{"formula": "ordered WS₀.₅Se₁.₅", "sg": "P3m1", "case": "+0.75% uniaxial strain along [1-100]", "xc": "GW (G₀W₀@PBEsol)", "calculated electronic band gap [eV]": 1.29}
{"formula": "ordered Ge₂.₅Si₀.₅N₄", "sg": "Pm", "xc": "PBE0@PBE", "calculated electronic band gap [eV]": 4.45}
{"formula": "InGa3SeS3", "sg": "P3m1", "case": "+1.6% biaxial strain in the (0001) plane, other dimensions held", "xc": "HSE06@PBE", "calculated electronic band gap [eV]": 1.59}
{"formula": "Cr₂OSCl₂", "sg": "Pmm2", "case": "on the lattice of Cr2OSBr2", "xc": "HSEsol", "calculated electronic band gap [eV]": 2.39}
{"formula": "Fe₃Mn₂Ni", "sg": "P4/mmm", "xc": "WC", "calculated electronic band gap [eV]": 0.00}
{"formula": "KLaZrTiO6", "sg": "I-4", "case": "+3% biaxial strain in the (001) plane", "xc": "HSE03", "calculated electronic band gap [eV]": 3.60}
{"formula": "SnHfO₄", "sg": "Pmn2₁", "xc": "HSE06@PBE", "calculated electronic band gap [eV]": 4.09}
{"formula": "LaGa₂", "sg": "P6/mmm", "case": "on the lattice of YGa2", "xc": "GGA-PBEsol", "calculated electronic band gap [eV]": 0.00}
{"formula": "monoclinic zirconia", "sg": "P2₁/c", "case": "+2.25% biaxial strain in the (001) plane, other dimensions held", "expt.": "unstrained ZrO2 (P21/c): band gap 5.5 eV", "xc": "GGA-PBE", "calculated electronic band gap [eV]": 3.63}
{"formula": "Hf3N2O3", "sg": "Cmcm", "case": "at 6 GPa", "xc": "GGA-PBE", "calculated electronic band gap [eV]": 3.34}
{"formula": "Li₆S₂HI", "sg": "C2", "case": "-3% biaxial strain in the (001) plane", "xc": "r²SCAN+D4", "calculated electronic band gap [eV]": 3.54}
{"formula": "Ga₂AlP₃", "sg": "P3m1", "xc": "PBE0@PBE", "calculated electronic band gap [eV]": 2.90}
{"formula": "Sc5BN6", "sg": "P3m1", "xc": "WC", "calculated electronic band gap [eV]": 1.54}
{"formula": "ordered Rb₀.₅Li₀.₅Ta₀.₅Nb₀.₅O₃", "sg": "R3m", "xc": "HSE", "calculated electronic band gap [eV]": 3.96}
{"formula": "GaSc₂BN₄", "sg": "Pm", "xc": "r²SCAN", "calculated electronic band gap [eV]": 2.26}
{"formula": "Ge₃S₂Se₄", "sg": "P-3m1", "xc": "rev-vdW-DF2", "calculated electronic band gap [eV]": 0.00}
{"formula": "In3GaTe4", "sg": "P3m1", "xc": "GGA-PBE", "calculated electronic band gap [eV]": 0.25}
{"formula": "W₂MoGe₂Si₄", "sg": "C2/m", "xc": "LDA", "calculated electronic band gap [eV]": 0.00}
{"formula": "AuCu3-type YSn₃", "case": "-3.6% uniaxial strain along [111]", "xc": "GGA-PBE", "calculated electronic band gap [eV]": 0.00}
{"formula": "ordered YIn₀.₅Ga₀.₅O₃", "sg": "R3", "case": "on the lattice of Sc2InGaO6", "xc": "GW (G₀W₀@PBE)", "calculated electronic band gap [eV]": 5.14}
{"formula": "IrNiSi", "sg": "F-43m", "case": "on the lattice of CoNiSi", "xc": "LDA", "calculated electronic band gap [eV]": 0.00}
{"formula": "HfReS₂Se₂", "case": "two-dimensional structure, on the lattice of MoReS2Se2", "xc": "LDA", "calculated electronic band gap [eV]": 0.00}
{"formula": "ordered TaTe₁.₅Se₀.₅", "sg": "P3m1", "xc": "PBE+D3(BJ)", "calculated electronic band gap [eV]": 0.00}
{"formula": "SbGaPAs", "sg": "Pmm2", "xc": "r²SCAN", "calculated electronic band gap [eV]": 0.00}